formula  symmetry  functional  remark  result  experiment
barium monogermanide  P212121, orthorhombic  DFT (PBE)  -  density 5.28 g/cm³; energy above competing phases 54 meV/atom; cohesive energy 3.37 eV/atom; states at Fermi level 0.03 per eV per atom  -
Ba4P2O  Cmce, orthorhombic  DFT (r2SCAN)  -  formation energy -1.69 eV per atom  -
KFeIO6  P312, trigonal  DFT (r2SCAN)  the magnetic order is undecided  largest atomic moment 1.67 μB; magnetisation 0.18 T; lead of parallel spins over the best other order 0.0 meV per magnetic atom  -
Ba2CuO2I2  I4/mmm, tetragonal  DFT (r2SCAN)  -  density 5.61 g/cm³; energy above competing phases 69 meV/atom; cohesive energy 4.23 eV/atom  -
AgPdF4  C2/m, monoclinic  DFT (r2SCAN)  -  magnetic moment 0.00 μB per atom  -
BaPdS2  Cmcm  DFT (r2SCAN)  -  density 4.94 g/cm³; energy above competing phases 5 meV/atom; cohesive energy 4.45 eV/atom  -
Rb2NiPdF6  P4/mmm, tetragonal  r2SCAN+U  -  density 5.07 g/cm³; energy above competing phases 12 meV/atom  -
manganese monoxide  P-43m, cubic  r2SCAN+U  -  largest atomic moment 4.10 μB; magnetisation 0.87 T; lead of parallel spins over the best other order -395 meV per magnetic atom  MnO (rocksalt with rhombohedral distortion below the Neel temperature, Fm-3m): ordered moment = 4.892 μB (for Mn)
Mn2NBr  P4/mmm, tetragonal  r2SCAN+rVV10  -  volume 17.3 Å³ per atom  -
Na5InS4  P21/m, monoclinic  hybrid DFT (HSE06)  -  calculated least direct gap 3.06 eV  -
cryolite-type trisodium hexahydroaluminate  -  DFT (PBE)  -  volume 11.5 Å³ per atom  volume = 10.59 Å³/atom (diffraction)
Hf3Mn2  I4/mmm, tetragonal  DFT (r2SCAN)  -  formation energy 0.00 eV per atom  -
BeCrCl4  I4/mcm  r2SCAN+U+rVV10  -  formation energy -1.42 eV per atom  -
Pd3Sb  Pmmn, orthorhombic  DFT (r2SCAN)  -  magnetic moment 0.00 μB per atom  -
Ac2Mn2O7  Cmcm  DFT (r2SCAN)  -  formation energy -2.86 eV per atom  -
CrTeI  I41md, tetragonal  r2SCAN+rVV10  -  volume 29.4 Å³ per atom  -